| Compound | Space group | Case | Functional | Remark | Result | measured |
|---|---|---|---|---|---|---|
| TaMo2NbS8 | P-6m2, hexagonal | under 4 GPa | GFN1-xTB (tight binding) | - | DOS near EF (about ±0.4 eV) 0.442 states/eV per atom | - |
| K2S2O4ClF | Pm, monoclinic | -1% uniaxial strain parallel to [100] | PBEsol | - | distance from chlorine to the furthest atom in its first coordination sphere 2.564 Å; avg. transverse strain εT 0.292 % | - |
| AuPdMgLi | F-43m, cubic | - | optB86b-vdW | without LO-TO splitting | highest phonon wavenumber at q = 0 (without LO–TO splitting) 362 cm-1 | - |
| SnSiO4 | C2 | - | PBEsol | - | calculated Eg (direct) 2.989 eV | - |
| CdGeNP | P3m1, trigonal | - | PBE | - | density 5.106 g/cm³; average nearest-neighbor distance 2.080 Å; cell parameter a 3.711 Å; unit cell dimension c 6.273 Å; mean distance d_avg of the 4 nearest atoms from the P site 2.459 Å | - |
| SnGe3Si2N8 | Pm, monoclinic | biaxial ε∥ = +3.6%, (001) plane | SevenNet-l3i5 (machine-learned potential) | - | ΔE vs. the undeformed cell 25.12 meV/atom; mean in-plane stress σ∥ (positive = tensile) 8.358 GPa | - |
| Zr3HfO8 | Amm2, orthorhombic | - | PBE0@PBE | - | calculated energy gap 6.89 eV | - |
| Sc2GaInN4 | P3m1, trigonal | ordered, space group P3m1, 40% unlike pairs | PBEsol | - | cell parameter a 3.452 Å; unit cell dimension c 10.64 Å; density 4.997 g/cm³; average nearest-neighbor distance 2.043 Å | - |
| cubic double perovskite strontium zinc tungstate | - | under 8 GPa | PBE | - | volume per atom 12.3 A^3/atom | Sr2ZnWO6 (Fm-3m) at ambient pressure: volume 12.59 Å³/atom (diffraction) |
| NiAs-type chromium antimonide | - | +2% uniaxial strain parallel to [11-20] | PBE+rVV10L | - | net spin moment 1.41 Bohr magnetons per atom | - |
| SnTiS4 | I-4m2, tetragonal | - | PBE | - | hole effective mass (harmonic mean over directions) 1.161 m0 | - |
| Co2MnGe | Fm-3m | - | SevenNet-l3i5 (machine-learned potential) | - | volume per atom 11.8 A^3/atom | - |